Calculated properties

The neutral point defect V_Sn in RuRhZnSn in F4̄3m (32-atom cell) was studied in BEEF-vdW, where its near-Fermi-level density of states (DOS, window half-width ≈ 0.4 eV) equals 0.749 states/eV per atom.
Mn₅Ge₃ in Im3̄m was studied in LDA, where its near-Fermi-level density of states (DOS, window half-width ≈ 0.4 eV) equals 1.109 states/eV per atom, its spin polarisation near the Fermi level equals -14.94 % and its largest atomic spin magnetic moment equals 2.193 μ_B. As measured, Mn5Ge3 (hexagonal D8_8 Mn5Si3-type, P63/mcm) has an ordered moment of 2.6 μB (for Mn, magnetometry).
The neutral point defect V_Ni in CaNiCuSi₂ in I4̄m2 (25-atom cell) was studied in r2SCAN, where its near-Fermi-level density of states (DOS, window half-width ≈ 0.4 eV) equals 0.452 states/eV per atom.
Within HISS, TaFe₄In in F4̄3m is found to have a near-Fermi-level density of states (DOS, window half-width ≈ 0.4 eV) of 0.422 states/eV per atom, a spin polarisation near the Fermi level of -48.93 % and a largest atomic spin magnetic moment of 3.015 μ_B.
Within PBEsol, CsMnAs in P4/nmm (remark: doubtful: this method may have relaxed the cell to another structure than the given one) is found to have a near-Fermi-level density of states (DOS, window half-width ≈ 0.4 eV) of 0.483 states/eV per atom.
Within HSE06, In substituting for Ge (site 4 of 4) in Ge4C in P-1 (1 in 24) is found to have a near-Fermi-level density of states (DOS, window half-width ≈ 0.4 eV) of 0.057 states/eV per atom.
Within revTPSS, Ti3Mo in Fm-3m is found to have a near-Fermi-level density of states (DOS, window half-width ≈ 0.4 eV) of 1.581 states/eV per atom, a spin polarisation near the Fermi level of 10.17 % and a largest atomic spin magnetic moment of 0.920 μ_B.
Within r2SCAN, Ag₃Cu₇ in R3̄m is found to have a near-Fermi-level density of states (DOS, window half-width ≈ 0.4 eV) of 0.277 states/eV per atom.